Within GGA-PBE, ScCo2Ge2 (space group #57) is found to have a unit-cell parameter a of 7.659 Å, a unit-cell parameter b of 6.963 Å and a lattice parameter c of 5.297 Å.
TmCrSb2Bi (space group #57) was studied in GGA-PBE, where its unit-cell parameter a equals 12.61 Å, its unit-cell parameter b equals 6.294 Å and its lattice parameter c equals 6.169 Å.
rhombohedral Sb (space group R-3m) was studied in GGA-PBEsol, where its unit-cell parameter a equals 4.324 Å, its lattice parameter c equals 11.04 Å, its density equals 6.785 g/cm^3, its ⟨dNN⟩ equals 2.933 Å, its smallest first-neighbour distance of antimony equals 2.933 Å and its distance from antimony to the furthest atom in its first coordination sphere equals 2.933 Å. Experimentally, it has a = 4.31, c = 11.25 Å (rhombohedral) and a density of 6.68 g/cm³ (alpha (grey), rhombohedral, 298 K).
Within r²SCAN, wurtzite AlN (under biaxial strain of +3% in the (0001) plane) is found to have a unit-cell parameter a of 3.200 Å, a lattice parameter c of 4.889 Å, a density of 3.140 g/cm^3, a ⟨dNN⟩ of 1.906 Å, a smallest first-neighbour distance of nitrogen of 1.906 Å and a distance from nitrogen to the furthest atom in its first coordination sphere of 1.924 Å. When unstrained AlN (hcp, P63mc) is measured, a = 3.11, c = 4.975 Å. When unstrained AlN (wurtzite, P63mc) is measured, the density is 3.25 g/cm³ (300 K).
PdNiSi2 (space group #31) (under biaxial strain of +2% in the (010) plane) was studied in LDA, where its unit-cell parameter a equals 3.459 Å, its unit-cell parameter b equals 5.238 Å, its lattice parameter c equals 5.889 Å, its density equals 6.889 g/cm^3, its ⟨dNN⟩ equals 2.337 Å and its smallest first-neighbour distance of palladium equals 2.323 Å.
Within r²SCAN, InCu3O2 (space group #51) (at 8 GPa) is found to have a unit-cell parameter a of 7.643 Å, a unit-cell parameter b of 5.655 Å, a lattice parameter c of 3.619 Å, a density of 7.166 g/cm^3, a ⟨dNN⟩ of 1.930 Å and a smallest first-neighbour distance of indium of 2.288 Å.
Within r²SCAN, SrAl2B2O7 (space group #155) is found to have a unit-cell parameter a of 4.910 Å, a lattice parameter c of 24.09 Å, a density of 2.726 g/cm^3 and a ⟨dNN⟩ of 1.548 Å. Measurements on it find a = 4.904, c = 23.935 Å (diffraction).
NbMoReWS8 (space group Pmm2) (+1% biaxial strain in the (010) plane) was studied in r2SCAN+D3(BJ), where its unit-cell parameter a equals 3.269 Å, its unit-cell parameter b equals 11.95 Å, its lattice parameter c equals 5.603 Å, its density equals 6.187 g/cm^3, its ⟨dNN⟩ equals 2.408 Å and its smallest first-neighbour distance of tungsten equals 2.418 Å.
PbSiSb2 (space group #160) was studied in rev-vdW-DF2, where its unit-cell parameter a equals 4.160 Å, its lattice parameter c equals 28.12 Å, its density equals 5.660 g/cm^3, its ⟨dNN⟩ equals 2.700 Å, its smallest first-neighbour distance of lead equals 2.949 Å and its distance from lead to the furthest atom in its first coordination sphere equals 2.949 Å.
Within GGA-PBEsol, Ga3AsSb2 (space group #156) (+1.2% strain applied along the [1-100] axis) is found to have a unit-cell parameter a of 4.257 Å, a lattice parameter c of 10.32 Å, a density of 5.456 g/cm^3, a ⟨dNN⟩ of 2.550 Å, a smallest first-neighbour distance of antimony of 2.614 Å and a distance from antimony to the furthest atom in its first coordination sphere of 2.653 Å.
SrBe3O4 (space group #190) was studied in GGA-PBE, where its unit-cell parameter a equals 4.627 Å, its lattice parameter c equals 8.996 Å, its density equals 3.557 g/cm^3 and its ⟨dNN⟩ equals 1.710 Å. As measured, it has a = 4.596, c = 8.93 Å (diffraction).
Zn2SnGeO6 (space group #146) was studied in GGA-PBEsol, where its unit-cell parameter a equals 5.161 Å, its lattice parameter c equals 13.58 Å, its density equals 6.649 g/cm^3, its ⟨dNN⟩ equals 1.944 Å, its smallest first-neighbour distance of germanium equals 1.894 Å and its distance from germanium to the furthest atom in its first coordination sphere equals 1.948 Å.
Within r²SCAN, a sheet of Bi2S3 is found to have a unit-cell parameter a of 4.028 Å, a ⟨dNN⟩ of 2.781 Å, a geometric thickness (center to center of the outermost atoms) of 6.607 Å, a smallest first-neighbour distance of sulfur of 2.729 Å and a distance from sulfur to the furthest atom in its first coordination sphere of 2.987 Å.
Within GGA-PBE, Mg15Pr6Fe8C (space group #225) is found to have a unit-cell parameter a of 13.65 Å.
Janus SnSSe (space group P3m1) (-2.4% biaxial strain in the (0001) plane) was studied in PBE+D3(BJ), where its unit-cell parameter a equals 3.665 Å, its lattice parameter c equals 6.039 Å, its density equals 5.432 g/cm^3, its ⟨dNN⟩ equals 2.618 Å, its smallest first-neighbour distance of tin equals 2.589 Å and its distance from tin to the furthest atom in its first coordination sphere equals 2.677 Å.
SiC4 (space group #160) (under biaxial strain of -1% in the (0001) plane) was studied in GGA-PBE, where its unit-cell parameter a equals 2.749 Å, its lattice parameter c equals 34.24 Å, its density equals 3.385 g/cm^3, its ⟨dNN⟩ equals 1.614 Å, its smallest first-neighbour distance of carbon equals 1.532 Å and its distance from carbon to the furthest atom in its first coordination sphere equals 1.850 Å.
MgCd3Zn2Te6 (space group #156) was studied in GGA-PBEsol, where its unit-cell parameter a equals 4.469 Å, its lattice parameter c equals 22.17 Å, its density equals 5.445 g/cm^3 and its ⟨dNN⟩ equals 2.725 Å.
Within PBE+D3(BJ), SbNbF8 (space group C2/m) is found to have a unit-cell parameter a of 8.978 Å, a unit-cell parameter b of 4.202 Å, a density of 4.070 g/cm^3, a ⟨dNN⟩ of 1.972 Å and a conventional unit cell angle β of 118.2 deg.
Within r²SCAN, Ta2NbW2C5 (space group C2/m) (-1.5% uniaxial strain along [001]) is found to have a unit-cell parameter a of 10.41 Å, a unit-cell parameter b of 3.139 Å, a lattice parameter c of 7.550 Å, a density of 13.54 g/cm^3, a ⟨dNN⟩ of 2.176 Å and a smallest first-neighbour distance of tungsten of 2.142 Å.
CoNi3Si8 (space group #47) (under biaxial strain of -2% in the (001) plane) was studied in GGA-PBE, where its unit-cell parameter a equals 3.753 Å, its unit-cell parameter b equals 5.292 Å, its lattice parameter c equals 7.784 Å, its density equals 4.938 g/cm^3, its ⟨dNN⟩ equals 2.309 Å and its smallest first-neighbour distance of cobalt equals 2.302 Å.
Within LDA, ZrTa3Si4 (space group Pmm2) is found to have a unit-cell parameter a of 3.384 Å, a unit-cell parameter b of 7.840 Å, a lattice parameter c of 4.796 Å, a density of 9.741 g/cm^3, a ⟨dNN⟩ of 2.629 Å and a smallest first-neighbour distance of silicon of 2.609 Å.
Within GGA-PBEsol, CrNiTe2 (space group #164) (-3% strain applied along the [11-20] axis) is found to have a unit-cell parameter a of 3.936 Å, a lattice parameter c of 5.692 Å, a density of 8.112 g/cm^3, a ⟨dNN⟩ of 2.637 Å, a smallest first-neighbour distance of chromium of 2.686 Å and a distance from chromium to the furthest atom in its first coordination sphere of 2.846 Å.
Within GGA-PBE, Co6MoSi6 (space group #191) is found to have a unit-cell parameter a of 4.830 Å, a lattice parameter c of 7.483 Å, a density of 6.790 g/cm^3 and a ⟨dNN⟩ of 2.363 Å.
Within GGA-PBEsol, In4Cl3Br (space group #123) (at 3 GPa) is found to have a unit-cell parameter a of 3.675 Å, a lattice parameter c of 14.58 Å, a density of 5.444 g/cm^3, a ⟨dNN⟩ of 3.161 Å, a smallest first-neighbour distance of indium of 3.147 Å and a distance from indium to the furthest atom in its first coordination sphere of 3.900 Å.
Within LDA, CsBr2F (space group #123) is found to have a unit-cell parameter a of 4.094 Å, a lattice parameter c of 7.125 Å, a density of 4.335 g/cm^3 and a ⟨dNN⟩ of 2.502 Å.
FeCo3 (space group #65) was studied in GGA-PBEsol, where its unit-cell parameter a equals 4.932 Å, its unit-cell parameter b equals 6.945 Å, its lattice parameter c equals 2.473 Å, its density equals 9.123 g/cm^3, its ⟨dNN⟩ equals 2.462 Å and its shortest interatomic distance involving Co equals 2.462 Å.
hcp Y (under biaxial strain of +2.4% in the (0001) plane) was studied in GGA-PBEsol, where its unit-cell parameter a equals 3.679 Å, its lattice parameter c equals 5.518 Å, its density equals 4.564 g/cm^3, its ⟨dNN⟩ equals 3.482 Å, its smallest first-neighbour distance of yttrium equals 3.482 Å and its distance from yttrium to the furthest atom in its first coordination sphere equals 3.679 Å. Experimentally, unstrained Y (P63/mmc) has a = 3.65, c = 5.73 Å (293 K). Experimentally, unstrained Y (hexagonal, P63/mmc) has a density of 4.5 g/cm³.
Within GGA-PBEsol, Co2NiCu2 (space group #160) is found to have a unit-cell parameter a of 2.469 Å, a lattice parameter c of 30.48 Å, a density of 9.404 g/cm^3, a ⟨dNN⟩ of 2.437 Å, a smallest first-neighbour distance of copper of 2.469 Å and a distance from copper to the furthest atom in its first coordination sphere of 2.531 Å.
Ba4Ni2Ga2O9 (space group #69) was studied in PBE+U, where its unit-cell parameter a equals 7.927 Å, its unit-cell parameter b equals 8.312 Å and its lattice parameter c equals 15.96 Å.
Within PBE+D3(BJ), WMo2VTe8 (space group #6) is found to have a unit-cell parameter a of 6.319 Å, a unit-cell parameter b of 3.469 Å, a lattice parameter c of 13.10 Å, a density of 8.391 g/cm^3, a ⟨dNN⟩ of 2.714 Å and a conventional unit cell angle β of 93.97 deg.
Within GGA-PBEsol, chalcopyrite ZnSiAs2 (space group #122) is found to have a unit-cell parameter a of 5.590 Å, a lattice parameter c of 10.92 Å, a density of 4.737 g/cm^3, a ⟨dNN⟩ of 2.385 Å, a smallest first-neighbour distance of silicon of 2.368 Å and a distance from silicon to the furthest atom in its first coordination sphere of 2.368 Å. In experiments on it, a = 5.606 Å and the density is 4.7 g/cm³ (chalcopyrite).
BN (space group #187) (under biaxial strain of +3% in the (0001) plane) was studied in rev-vdW-DF2, where its unit-cell parameter a equals 2.586 Å, its lattice parameter c equals 6.480 Å, its density equals 2.196 g/cm^3, its ⟨dNN⟩ equals 1.493 Å, its smallest first-neighbour distance of nitrogen equals 1.493 Å and its distance from nitrogen to the furthest atom in its first coordination sphere equals 1.493 Å. In the lab, unstrained BN (phase not stated) shows a density of 2.27 g/cm³ (theoretical full density, non-cubic form). In the lab, unstrained BN (α-BN, graphite type, P-6m2) shows a = 2.504, c = 6.674 Å.